Calculated properties

PBE+D3(BJ) predicts that a sheet of InGaO2 in P3m1 (2 layers) has a N(E) within ~0.2 eV of EF of 0.125 states/eV per atom. PBE+D3(BJ) gives ordered InSe₀.₇₅S₀.₂₅ in Cm, No. 8 a reciprocal of the direction-averaged inverse hole effective mass of 0.156 m0. PBEsol gives ZnSiAsSb in R3m a volume per atom of 24 Å³ per atom. vdW-DF-cx gives GeHfO₄ in Cmmm, No. 65 a calculated widest gap in the density of states around EF of 1.261 eV and a calculated energy separation between the highest filled and lowest empty states of 1.261 eV. PBEsol predicts that Sb_Ti (site 3 of 3) in ordered Hf₀.₂₅Ti₀.₇₅O₂ in Cm, No. 8 (11.1% Sb) has a calculated widest gap in the density of states around EF of 2.653 eV and a calculated energy separation between the highest filled and lowest empty states of 0.000 eV. PBEsol gives AuCuSn₈(010) surface in C222, No. 21 (17.4 Å film) a specific surface energy of 0.4 J m⁻². PBEsol gives P_S in a sheet of In₆S₂Se₃Te (1 in 6) a lattice parameter a of 6.952 Å, an out-of-plane distance between the outermost atoms of 5.511 Å, an average distance from the dopant site to its 3 nearest neighbors of 2.516 Å and a relative change in area per atom of 1.011 %. PBEsol predicts that F_O in GeN₂OSi in P2₁, No. 4 (25% F) has a total magnetic moment per cell of 1 μ_B. r2SCAN gives TiW₇(010) surface in Cmmm, No. 65 (11.2 Å film) a N(E) within ~0.2 eV of EF of 0.767 states/eV per atom. HSE06@PBE predicts that ordered Cd₀.₅Hg₀.₅S(112̄0) surface in P3m1, No. 156 (8.4 Å film) has a conduction band minimum below the vacuum level of 4.4 eV. r2SCAN gives Cd_Ga (next to 1 P and 3 Sb) in ordered GaP₀.₅Sb₀.₅ in R3m, No. 160 (25% Cd) a N(E) within ~0.4 eV of EF of 0.170 states/eV per atom. PBEsol+D3(BJ) gives a two-dimensional crystal of CdCl₂ in R3̄m, No. 166 (1 layer) (remark: doubtful: it includes the strain energy of another functional's geometry) a formation enthalpy of -1.1 eV atom⁻¹. SevenNet-0 (machine-learned potential) predicts that N₃Sc₂Y(010) surface in Immm, No. 71 (4.7 Å film) has a specific surface energy of 1.0 J m⁻². PBE predicts that vanadium incorporated on the Mo sublattice (site 1 of 2) in Mo₂N₅Nb₂Ti in P3m1, No. 156 (16.7% V) has a lattice parameter a of 2.907 Å, a c of 14.09 Å, an average distance from the dopant site to its 6 nearest neighbors of 2.145 Å and a change in average atomic volume of -1.003 %. LDA (VWN) predicts that the (110) surface of rock-salt ZrN in Fm-3m (8.1 Å film) has a N(E) within ~0.2 eV of EF of 0.542 states/eV per atom. PBEsol gives AlIn₄P₃Sb₂ in R3m, No. 160 a volume per atom of 28 Å³ per atom. PBE gives Al_Ge in GeSiTi₂Y₂ in P4mm, No. 99 (1 in 4) (remark: doubtful: it includes the strain energy of another functional's geometry) a substitution energy of 1.5 eV. LDA predicts that a two-dimensional crystal of Hf₂Se₃Te₃Zr in Cm, No. 8 (2 layers) has a calculated bandgap of 0.0 eV. revPBE predicts that the (001) surface of rock-salt TaC in Fm-3m (9.0 Å film) has a WF of 3.3 eV. In experiments on it, the work function is 4.3 eV ((001) face, experiment quoted from Aizawa). PBE gives beta-AlGaO₃(100) surface (6.0 Å film) a specific surface energy of 0.4 J m⁻². PBEsol predicts that CuAu-ordered GaP₀.₅As₀.₅ has a volume per atom of 22 Å³ per atom. PBE predicts that Ge_As (3-fold site) in AsFeRe in P6̄2m, No. 189 (1 in 9) has a N(E) within ~0.4 eV of EF of 0.829 states/eV per atom, a spin polarization near the Fermi level of 1.88 %, a total magnetic moment per cell of 0.819 μ_B and a maximum spin magnetic moment on a single atom of 0.121 μ_B. LDA gives neutral Vac_In in Al₂InO₆Sc in R3, No. 146 (40-atom cell, from the pure elements) (remark: doubtful: it includes the strain energy of another functional's geometry) a defect formation energy of 8.7 eV. HSE06 predicts that a sheet of Zr2SnPtS8 in C2/m (2 layers) has a calculated minimum direct band gap of 1.923 eV. revPBE+D3(BJ) predicts that ordered ZnS₀.₅Se₀.₅(112̄0) surface in R3m, No. 160 (5.9 Å film) has a conduction band minimum below the vacuum level of 3.5 eV. PBE+U predicts that NiO in R-3m has a maximum spin magnetic moment on a single atom of 1.601 μ_B. In experiments on NiO (R-3m), the ordered moment is 1.8 μB (NaCl type, rhombohedrally distorted, for Ni). PBE gives neutral Si_Ge (site 5 of 5) in ordered Ge₀.₈₇₅Si₀.₁₂₅ in C2/m, No. 12 (32-atom cell, Ge-rich) (remark: doubtful: it includes the strain energy of another functional's geometry) a defect formation energy of -0.2 eV. AM05 predicts that ordered Mg₀.₅Zn₀.₅O in C2/m, No. 12 (remark: doubtful: it includes the strain energy of another functional's geometry) has a formation enthalpy of -2.1 eV atom⁻¹. MEAM (force field) gives Al₂Pd₃(110) surface in I4/mmm, No. 139 (8.7 Å film) a specific surface energy of 1.2 J m⁻². PBE+D4 predicts that neutral Vac_Mg (site 3 of 3) in Mg₅O₇Zn₂ in C2/m, No. 12 (42-atom cell, from the pure elements) (remark: doubtful: it includes the strain energy of another functional's geometry) has a defect formation energy of 7.2 eV. PET-MAD-S 1.6 (machine-learned potential) gives α-CNb₂(100) surface in Pnma, No. 62 (5.4 Å film) a specific surface energy of 3.1 J m⁻². PBEsol gives ordered PbS₀.₈Se₀.₂ in Immm, No. 71 a calculated minimum direct band gap of 0.173 eV.